formula; symmetry; system; method; remark; magnetic moment per atom [μB per atom]; experiment
HfFe2; No. 227; AFM, alternating (001) planes; PBE; -; 0.00; HfFe2 (MgCu2 type, Fd-3m): saturation moment per atom = 0.973 μB
CsRb2CrF7; No. 127; -; PBE+U; -; 0.18; -
CaMn2P2; No. 164; AFM, alternating (11-20) planes; PBEsol; -; 0.00; -
NbWV2O8; Cmm2; -2.4% biaxial strain in the (100) plane; PBEsol; -; 0.18; -
VSi3; Pm-3n; on the lattice of VGe3; r²SCAN+rVV10; -; 0.43; -
NiFeGaO4; Imma; -; r²SCAN; -; 0.43; -
HfMnCo; No. 74; -; PBEsol; not the ground state; 0.39; -
Pb2SbVO6; No. 25; -; PBEsol; -; 0.12; -
NiFe; No. 166; -; LDA; -; 1.44; Fe0.5Ni0.5 (alloy, Fm-3m): saturation moment per atom = 1.69 μB (experimental value quoted from Swartzendruber et al.)
K2In2V2O7; No. 1; -; r²SCAN; -; 0.31; -
MnMgCl2Br2; No. 12; -; LDA; -; 0.83; -
FeSi; P63/mmc; started as NiAs type; PBE; -; 0.43; FeSi (phase not stated): saturation moment per atom = 0.1 μB (5 K, disordered alloy, per Fe atom, magnetisation measurements)
MnSnCl6; No. 146; -; BLYP; -; 0.62; -
Bi2FeNiO6; No. 146; uniaxial strain ε = +1.5% along [0001]; PBEsol; -; 0.40; -
CoNiCu; P3m1; -; PBE; -; 0.71; -
Co4Al3Si; No. 146; +0.8% biaxial strain parallel to (0001); r²SCAN; -; 0.34; -